DFT results

r2SCAN meta-GGA run on Au2S (Pn-3m) finished: volume per atom = 24.5 A^3/atom; vs lab value: volume 21.09 Å³/atom (diffraction)
r2SCAN+rVV10 run on C2ONSF (Pca2_1) finished: volume per atom = 15.5 A^3/atom; vs lab value: volume 16.83 Å³/atom (diffraction)
r2SCAN+U+rVV10 run on YVO3 (Pnma) finished: volume per atom = 11.2 A^3/atom; vs lab value: volume 11.14 Å³/atom (diffraction)
r2SCAN meta-GGA run on Pd23AuSb12Te12 (R3) finished: volume per atom = 21.4 A^3/atom
r2SCAN meta-GGA run on TaRu5Si4 (P4/mmm) finished: volume per atom = 13.0 A^3/atom
r2SCAN meta-GGA run on Nb16NiRu8B16 (P1), NM calculation finished: volume per atom = 11.9 A^3/atom
r2SCAN+rVV10 run on V5Se8 (C2/m) finished: volume per atom = 19.3 A^3/atom
r2SCAN meta-GGA run on Ti8Si (C2/m) finished: volume per atom = 16.7 A^3/atom
r2SCAN meta-GGA run on Mg2HgSe3 (Cmc2_1) finished: volume per atom = 27.2 A^3/atom
r2SCAN meta-GGA run on SrRh2Ga3 (Cmcm) finished: volume per atom = 18.6 A^3/atom
r2SCAN+rVV10 run on CeRh3B (Pm-3m) finished: volume per atom = 14.8 A^3/atom; vs lab value: volume 14.56 Å³/atom (diffraction)
r2SCAN meta-GGA run on LiGeTe2 (P-1) finished: volume per atom = 29.4 A^3/atom
r2SCAN meta-GGA run on CrFe3 (Pm-3m) finished: volume per atom = 11.9 A^3/atom
r2SCAN meta-GGA run on ThTi2O6 (C2/m) finished: volume per atom = 12.9 A^3/atom; vs lab value: volume 12.84 Å³/atom (diffraction)
r2SCAN meta-GGA run on Zr3AsTe3 (P2_1/m) finished: volume per atom = 26.4 A^3/atom
r2SCAN0 run on Ba16O15Cl (Im-3m) finished: volume per atom = 21.6 A^3/atom
r2SCAN meta-GGA run on τ-Ta2Co21B6 finished: volume per atom = 9.8 A^3/atom
r2SCAN meta-GGA run on GaHf6N3 (P2_1/m) finished: volume per atom = 15.3 A^3/atom
HSE06 hybrid DFT run on Na2ZnSiO4 (Pc) finished: volume per atom = 12.6 A^3/atom; vs lab value: volume 12.51 Å³/atom (diffraction)
r2SCANh run on Sn2TaNb(PO4)6 (R3) finished: volume per atom = 14.0 A^3/atom
r2SCAN+rVV10 run on Ta2S (P4/nmm), no spin finished: volume per atom = 16.9 A^3/atom; vs lab value: Ta2S (Pbcm): volume 17.35 Å³/atom (diffraction)
DFT (PBEsol) run on LaIr2Ga2 (P4/nmm) finished: volume per atom = 18.6 A^3/atom
r2SCAN+rVV10 run on Sb5Se5S2 (C2/m) finished: volume per atom = 27.0 A^3/atom
r2SCAN meta-GGA run on Na2TiF5 (P2_1/c) finished: volume per atom = 13.0 A^3/atom
r2SCAN meta-GGA run on ScTaN2 (P6_3/mmc) finished: volume per atom = 10.7 A^3/atom
r2SCAN+rVV10 run on CdInBr3 (Pnma) finished: volume per atom = 29.5 A^3/atom
HSE06 hybrid DFT run on dolomite-type MnSn(BO3)2 finished: volume per atom = 10.1 A^3/atom; vs lab value: volume 10.15 Å³/atom (diffraction)
r2SCAN+rVV10 run on La3AlCl3 (Pm-3m) finished: volume per atom = 30.6 A^3/atom
HSEsol run on Ba7CaAs16S32 (P1) finished: volume per atom = 26.0 A^3/atom
r2SCAN+rVV10 run on Na2Hf(OH)6 (R-3) finished: volume per atom = 9.4 A^3/atom; vs lab value: volume 9.84 Å³/atom (diffraction)
r2SCAN+rVV10 run on RhAs2 (P2_1/c) finished: volume per atom = 17.3 A^3/atom
r2SCAN+rVV10 run on Cu2ZnGeTeSe3 (P1) finished: volume per atom = 22.8 A^3/atom